{"formula": "K2PdF6", "sg": "P-3m1", "xc": "DD-RSH-CAM", "calculated max. energy gap near E_F [eV]": 8.653, "calculated highest occupied to lowest unoccupied eigenvalue gap [eV]": 8.653}
{"formula": "CsB3H3", "sg": "Fm-3m", "xc": "revTPSS", "calculated max. energy gap near E_F [eV]": 4.404, "calculated highest occupied to lowest unoccupied eigenvalue gap [eV]": 4.404}
{"formula": "W2S3Te", "case": "Se substituting for S (site 2 of 3) in a sheet, 8.33% Se", "xc": "r²SCAN", "calculated max. energy gap near E_F [eV]": 1.587, "calculated highest occupied to lowest unoccupied eigenvalue gap [eV]": 1.587}
{"formula": "GeS2", "sg": "P42/nmc", "case": "Zn substituting for Ge, 1 in 8", "xc": "MS2", "calculated max. energy gap near E_F [eV]": 1.596, "calculated highest occupied to lowest unoccupied eigenvalue gap [eV]": 0.000, "lab value": "undoped GeS2 (phase not stated): band gap 3.4 eV"}
{"formula": "PbGeTeO6", "sg": "P312", "case": "S substituting for Te, 1 in 6", "xc": "sX-LDA", "calculated max. energy gap near E_F [eV]": 3.276, "calculated highest occupied to lowest unoccupied eigenvalue gap [eV]": 3.276}
{"formula": "Ba4Hf3TiO12 (barium hafnium titanium oxide)", "sg": "Amm2", "case": "neutral Hf_Ba (site 1 of 2), 40-atom supercell", "xc": "HISS", "calculated max. energy gap near E_F [eV]": 2.299, "calculated highest occupied to lowest unoccupied eigenvalue gap [eV]": 0.000, "total spin moment m_s of the cell [μB]": 2, "largest single-site spin moment (m_max) [μB]": 0.675}
{"formula": "zircon-type lutetium vanadate", "sg": "I4_1/amd", "case": "Na_Lu, site fraction 1/6", "xc": "HSE", "calculated max. energy gap near E_F [eV]": 3.414, "calculated highest occupied to lowest unoccupied eigenvalue gap [eV]": 0.360, "total spin moment m_s of the cell [μB]": 2, "largest single-site spin moment (m_max) [μB]": 0.430, "lab value": "undoped LuVO4 (I41/amd): band gap 3.79 eV (normal-incidence reflectance maximum)"}
{"formula": "Na2MnSiO4 (sodium manganese orthosilicate)", "sg": "Pc", "case": "neutral v_O (site 2 of 4), 32-atom supercell", "xc": "DD-r2SCANH", "calculated max. energy gap near E_F [eV]": 4.871, "calculated highest occupied to lowest unoccupied eigenvalue gap [eV]": 4.871, "total spin moment m_s of the cell [μB]": 20, "largest single-site spin moment (m_max) [μB]": 4.310}
{"formula": "Mg2PN3", "sg": "Cmc2_1", "xc": "mBJ", "calculated max. energy gap near E_F [eV]": 5.231, "calculated highest occupied to lowest unoccupied eigenvalue gap [eV]": 5.231, "lab value": "optical gap 5.0 eV (at an unstated temperature, by diffuse reflectance spectroscopy)"}
{"formula": "Ag3PSe4", "sg": "Pmn2_1", "case": "Au_P, site fraction 1/4", "xc": "HSE", "calculated max. energy gap near E_F [eV]": 0.545, "calculated highest occupied to lowest unoccupied eigenvalue gap [eV]": 0.146}
{"formula": "GaBP2", "sg": "P-4m2", "case": "neutral H_i, 32-atom supercell", "xc": "B3LYP", "calculated max. energy gap near E_F [eV]": 1.261, "calculated highest occupied to lowest unoccupied eigenvalue gap [eV]": 1.261, "total spin moment m_s of the cell [μB]": 0.982, "largest single-site spin moment (m_max) [μB]": 0.296}
{"formula": "GaAl3As4 (gallium aluminum arsenide)", "sg": "I-42m", "case": "neutral Ga_Al (site 2 of 2), 32-atom supercell", "xc": "MS2", "remark": "doubtful", "calculated max. energy gap near E_F [eV]": 1.671, "lab value": "undoped Ga0.25Al0.75As (alloy, F-43m): band gap 2.0 eV (300 K, indirect, Schottky barrier photoresponse)"}
{"formula": "Al7P2AsSb4", "sg": "R3m", "case": "Ge_Sb (site 1 of 4), site fraction 1/16", "xc": "N12", "remark": "doubtful: the moment doesn't fit the electron count, so bands are partly filled on this k-mesh", "calculated max. energy gap near E_F [eV]": 0.356, "calculated highest occupied to lowest unoccupied eigenvalue gap [eV]": 0.000}
{"formula": "In2GaN3 (indium gallium nitride)", "sg": "Cc", "case": "Al_Ga, site fraction 1/6", "xc": "HSE", "calculated max. energy gap near E_F [eV]": 1.471, "calculated highest occupied to lowest unoccupied eigenvalue gap [eV]": 1.471}
{"formula": "24R-SiC", "sg": "R3m", "case": "Ga substituting for Si (site 3 of 8), 3.12% Ga", "xc": "GFN1-xTB (tight binding)", "calculated max. energy gap near E_F [eV]": 1.999, "calculated highest occupied to lowest unoccupied eigenvalue gap [eV]": 0.000, "lab value": "undoped SiC (24R, R3m): band gap 2.73 eV (8 K, exciton energy gap)"}
{"formula": "Ba4NiO6 (barium nickel oxide)", "sg": "R-3c", "xc": "HSE", "calculated max. energy gap near E_F [eV]": 2.525, "calculated highest occupied to lowest unoccupied eigenvalue gap [eV]": 2.525}
{"formula": "In5Ga3Se8", "sg": "Pm", "case": "neutral Se vacancy (site 8 of 8), 32-atom cell", "xc": "r2SCAN+D3(BJ)", "calculated max. energy gap near E_F [eV]": 0.603, "calculated highest occupied to lowest unoccupied eigenvalue gap [eV]": 0.603}
{"formula": "Sn3O4 (tritin tetraoxide)", "sg": "P2_1/c", "case": "Lu_Sn (3-fold site), site fraction 1/12", "xc": "HSE06+D3(BJ)", "remark": "doubtful: a missing or small moment may come from starting with too little spin, or none", "calculated max. energy gap near E_F [eV]": 1.531, "calculated highest occupied to lowest unoccupied eigenvalue gap [eV]": 0.000, "lab value": "Sn3O4 (P21/c): band gap 2.46 eV (powder, nanostructure, UV-vis diffuse reflectance)"}
{"formula": "AgHg2InS4", "sg": "I-42m", "case": "neutral Kr interstitial, 32-atom cell", "xc": "HISS+SOC", "calculated max. energy gap near E_F [eV]": 1.422, "calculated highest occupied to lowest unoccupied eigenvalue gap [eV]": 1.422}
{"formula": "AgCd2GaSe4 (silver cadmium gallium selenide)", "sg": "Cm", "case": "neutral v_Ag, 32-atom supercell", "xc": "r²SCAN", "calculated max. energy gap near E_F [eV]": 0.432, "calculated highest occupied to lowest unoccupied eigenvalue gap [eV]": 0.000, "lab value": "undoped AgCd2GaSe4 (Pmn21): band gap 1.7 eV (293 K, optical absorption edge)"}
{"formula": "Ag2GeSTe2", "sg": "Cm", "case": "Hg substituting for Ag, 1 in 12", "xc": "HSE", "calculated max. energy gap near E_F [eV]": 0.306, "calculated highest occupied to lowest unoccupied eigenvalue gap [eV]": 0.000}
{"formula": "gamma-nickel(II) orthosilicate", "case": "Rh_Ni, site fraction 1/16", "xc": "r²SCAN", "remark": "doubtful", "calculated max. energy gap near E_F [eV]": 1.319, "calculated highest occupied to lowest unoccupied eigenvalue gap [eV]": 0.000}
{"formula": "BeZn3Te4 (beryllium zinc telluride)", "sg": "I-42m", "xc": "HSE", "calculated max. energy gap near E_F [eV]": 2.684, "calculated highest occupied to lowest unoccupied eigenvalue gap [eV]": 2.684}
{"formula": "SrZrGeO5", "sg": "C2/c", "xc": "GGA-PBEsol", "calculated max. energy gap near E_F [eV]": 3.619, "calculated highest occupied to lowest unoccupied eigenvalue gap [eV]": 3.619}
{"formula": "K2PbHfSe4", "sg": "P2/m", "xc": "GGA-PBEsol", "calculated max. energy gap near E_F [eV]": 0.443, "calculated highest occupied to lowest unoccupied eigenvalue gap [eV]": 0.443}
{"formula": "orthorhombic perovskite strontium zirconium oxide", "sg": "Pnma", "case": "Ca_Sr, site fraction 1/8", "xc": "HSE", "calculated max. energy gap near E_F [eV]": 5.371, "calculated highest occupied to lowest unoccupied eigenvalue gap [eV]": 5.371}
{"formula": "In2GaP3 (indium gallium phosphide)", "sg": "Pmn2_1", "case": "Zn_Ga, site fraction 1/4", "xc": "r²SCAN", "calculated max. energy gap near E_F [eV]": 1.285, "calculated highest occupied to lowest unoccupied eigenvalue gap [eV]": 0.000}
{"formula": "scheelite-type SrMoO4", "sg": "I41/a", "xc": "MS0", "calculated max. energy gap near E_F [eV]": 4.263, "calculated highest occupied to lowest unoccupied eigenvalue gap [eV]": 4.263}
{"formula": "CsNaPb2Br6 (cesium sodium lead bromide)", "sg": "R3", "xc": "mTASK", "calculated max. energy gap near E_F [eV]": 4.048, "calculated highest occupied to lowest unoccupied eigenvalue gap [eV]": 4.048}
{"formula": "Na3GaI4 (sodium gallium iodide)", "sg": "I4/mmm", "case": "Si_Ga, site fraction 1/4", "xc": "HISS", "remark": "doubtful", "calculated max. energy gap near E_F [eV]": 1.592, "total spin moment m_s of the cell [μB]": 1, "largest single-site spin moment (m_max) [μB]": 0.563}
{"formula": "In2GaAl2As5 (indium gallium aluminum arsenide)", "sg": "I-4m2", "xc": "HISS", "calculated max. energy gap near E_F [eV]": 1.653, "calculated highest occupied to lowest unoccupied eigenvalue gap [eV]": 1.653}
{"formula": "ilmenite-type zinc metagermanate", "xc": "mBEEF", "calculated max. energy gap near E_F [eV]": 3.168, "calculated highest occupied to lowest unoccupied eigenvalue gap [eV]": 3.168}